We ran HSEsol on lead-site gallium (Ga_{Pb}) in CdPb2S2Se (I4/mmm, no. 139) (1 out of 10) and found that its density of states within about 0.4 eV of the Fermi level is 0.139 states/eV per atom.
We ran r2SCAN on a neutral vacant magnesium site (Va_{Mg}) in Ca2Mg6Y (P6/mmm, no. 191) (relative to the pure elements, supercell of 27 atoms) and found that its formation energy is 1.19 eV.
We ran MS0 on ordered KCaAs0.25P0.75 (I4mm, no. 107) (remark: doubtful: it includes the strain energy of another functional's geometry) and found that its formation energy is -0.89 eV per atom.
When BFe6Ge2 (P-62m, no. 189) is calculated with PBEsol, the elastic constant C44 is 124.8 GPa, the Poisson's ratio (Hill average) is 0.306, the longitudinal speed of sound in a polycrystal is 6.204 km/s, the transverse speed of sound in a polycrystal is 3.281 km/s and the elastic Debye temperature is 491.2 K.
When a neutral tin-on-hafnium antisite defect (Sn_{Hf}) in HfS2SnTe2 (P-3m1, no. 164) (supercell size: 24 atoms) is calculated with rVV10, the density of states within about 0.4 eV of the Fermi level is 0.315 states/eV per atom.
We ran r2SCAN on P substituting for C (site 3 of 5) in TiSi4C5 (Cm) (6.67% P) (remark: doubtful) and found that its net spin moment of the cell is 0.465 μB and its largest spin moment on one atom is 0.077 μB.
When Pb substituting for Ga (site 2 of 3) in MnGa (R-3m) (1 in 13) is calculated with r2SCAN, the substitution energy is 1.34 eV.
We ran PBEsol on a neutral S-on-Se antisite in a sheet of Hf3S3Se2Te (36-atom cell) and found that its ionization potential is 5.37 eV.
We ran AK13 on MnO2S2Sr2Zn (Cm, no. 8) and found that its largest spin moment on one atom is 4.384 μB.
We ran PBEsol on the (100) surface of GePt2SrZn (I-4m2, no. 119) (d_slab = 6.5 Å) and found that its work function is 3.94 eV.
We ran PBEsol on a neutral vacant sulfur site (Va_{S}) (site 4 of 5) in Cd3Pb3S5Se (P1, no. 1) (relative to the pure elements, supercell of 24 atoms) and found that its formation energy is 2.13 eV.
We ran PBEsol on the (10-10) surface of Ag5Se (P-62m, no. 189) (d_slab = 17.5 Å) and found that its work function is 5.04 eV.
When iridium-site palladium (Pd_{Ir}) in Ge2Ir3Sc3Si (P31m, no. 157) (1 out of 9) is calculated with r2SCAN, the density of states within about 0.4 eV of the Fermi level is 0.342 states/eV per atom.
We ran HSE06 on the (001) surface of Bi2NiO6 (P42/mnm, no. 136) (d_slab = 19.5 Å) (remark: doubtful) and found that its largest spin moment on one atom is 1.658 μB.
When the (100) surface of AlGa2Ta (I4/mmm, no. 139) (d_slab = 3.8 Å) is calculated with r2SCAN, the work function is 4.25 eV.
When carbon-site boron (B_{C}) in CSi5 (P-4m2, no. 115) (1 out of 8) is calculated with HISS, the density of states within about 0.4 eV of the Fermi level is 0.066 states/eV per atom.
We ran LDA on the (11-20) surface of AgAuCoSn2 (P3m1, no. 156) (d_slab = 4.3 Å) and found that its net magnetic moment is 0.07 μB per atom.
We ran r2SCAN on CCrTi (R3m, no. 160) and found that its formation energy is -0.33 eV per atom.
When neutral interstitial carbon (C_{i}) in HfN6Ti3Zr2 (P2/m, no. 10) (supercell size: 24 atoms) is calculated with r2SCAN, the largest shift of a host atom is 0.743 Å.
We ran PBEsol+DMFT on BaPRu (P4/nmm, no. 129) and found that its largest lasting moment of a d shell in the paramagnet is 0.065 μB, its largest instantaneous moment of a d shell is 1.424 μB and its mass enhancement of the quasiparticles is 1.043.
When Ga substituting for Ti in AlB2-type TiB2 (P6/mmm) (1 in 8) is calculated with HSE06, the density of states within about 0.4 eV of the Fermi level is 0.108 states/eV per atom.
We ran HSE06 on silicon-site bismuth (Bi_{Si}) (next to 1 Ge, 4 Si and 5 W) in GeSi5W3 (Fmm2, no. 42) (1 out of 15) and found that its density of states within about 0.4 eV of the Fermi level is 0.132 states/eV per atom.
When a neutral vacant niobium site (Va_{Nb}) (site 2 of 5) in Al3Nb12Ti (Pmmm, no. 47) (supercell size: 32 atoms) is calculated with HISS, the density of states within about 0.4 eV of the Fermi level is 0.754 states/eV per atom.
We ran SevenNet-l3i5 (machine-learned potential) on NiTi (I4/mmm, no. 139) and found that its volume is 13.6 Å³ per atom. When NiTi (P21/m) is measured, the volume is 13.73 Å³/atom (diffraction).